First-principles data

GGA-PBEsol run on Heusler Co₂GaMn finished: unit-cell parameter a = 5.633 Å, D_calc = 9.014 g/cm³, avg. NN distance r_NN = 2.439 Å, mean Ga–neighbor distance (8 nearest neighbors) = 2.439 Å [measured: a = 5.77 Å (L21 full Heusler, 300 K, powder XRD)]
GGA-PBEsol run on CuAu-type NiPt finished: unit-cell parameter a = 2.682 Å, cell parameter along the c axis = 3.567 Å, D_calc = 16.43 g/cm³, avg. NN distance r_NN = 2.603 Å, mean Ni–neighbor distance (12 nearest neighbors) = 2.629 Å